formula & space group & method & remark & result & lab value \\
\hline
tetragonal Ca1 Fe4 K1 P4 & P4/mmm, #123 & r2SCAN & - & maximum local magnetic moment 2.17 μB; μ_0M_s 0.00 T; magnitude of the spin polarization at the Fermi level 0.00 %; energy of the lowest non-ferromagnetic order relative to the ferromagnetic state -92 meV per magnetic atom & - \\
monoclinic wolframite-type CuWO$_{4}$ & - & r2SCAN & - & maximum local magnetic moment 0.68 μB; μ_0M_s 0.00 T; energy of the lowest non-ferromagnetic order relative to the ferromagnetic state -15 meV per magnetic atom & CuWO4 (P-1): ordered moment 0.67 μB (for Cu) \\
hexagonal Al3 Ir1 Zr2 & P6$_{3}$/mmc, #194 & r2SCAN & - & maximum local magnetic moment 0.38 μB; μ_0M_s 0.16 T; magnitude of the spin polarization at the Fermi level 31 %; energy of the lowest non-ferromagnetic order relative to the ferromagnetic state 16 meV per magnetic atom & - \\
YMnAl & Imma & r²SCAN+rVV10 & - & maximum local magnetic moment 3.80 μB; μ_0M_s 0.00 T; magnitude of the spin polarization at the Fermi level 0.00 %; energy of the lowest non-ferromagnetic order relative to the ferromagnetic state -63 meV per magnetic atom & - \\
monoclinic Ag4 Ir3 Nb1 O32 S8 & C2/m, #12 & r²SCANh & the magnetic order is undecided & maximum local magnetic moment 1.04 μB; μ_0M_s 0.04 T & - \\
monoclinic Br1 F2 Gd1 & P2$_{1}$/m, #11 & r2SCAN & the magnetic order is undecided & maximum local magnetic moment 6.88 μB; μ_0M_s 1.15 T; energy of the lowest non-ferromagnetic order relative to the ferromagnetic state 0.0 meV per magnetic atom & - \\
CuTi6N4 & R-3m & r2SCAN & the magnetic order is undecided & maximum local magnetic moment 0.13 μB; μ_0M_s 0.05 T; magnitude of the spin polarization at the Fermi level 15 %; energy of the lowest non-ferromagnetic order relative to the ferromagnetic state 1 meV per magnetic atom & - \\
tetragonal Dy1 In3 Mg2 & P4/mmm, #123 & r2SCAN & 4f moments left out & maximum local magnetic moment 0.21 μB; μ_0M_s 0.03 T; magnitude of the spin polarization at the Fermi level 12 %; energy of the lowest non-ferromagnetic order relative to the ferromagnetic state 9 meV per magnetic atom & - \\
cubic Cu6 Mn1 Se8 W1 & F$\bar{4}$3m, #216 & r²SCAN+rVV10 & - & maximum local magnetic moment 3.47 μB; μ_0M_s 0.10 T; magnitude of the spin polarization at the Fermi level 100 %; energy of the lowest non-ferromagnetic order relative to the ferromagnetic state 92 meV per magnetic atom & - \\
GdBi3 & P63/mmc & r2SCAN & - & maximum local magnetic moment 7.16 μB; μ_0M_s 0.00 T; magnitude of the spin polarization at the Fermi level 0.00 %; energy of the lowest non-ferromagnetic order relative to the ferromagnetic state -13 meV per magnetic atom & - \\
rhombohedral Bi1 Fe53 & R32, #155 & r2SCAN & - & maximum local magnetic moment 2.94 μB; μ_0M_s 2.54 T; magnitude of the spin polarization at the Fermi level 56 %; energy of the lowest non-ferromagnetic order relative to the ferromagnetic state 42 meV per magnetic atom & - \\
triclinic Ag3 O12 V4 & P1, #1 & r2SCAN & - & maximum local magnetic moment 0.36 μB; μ_0M_s 0.00 T; energy of the lowest non-ferromagnetic order relative to the ferromagnetic state -1 meV per magnetic atom & - \\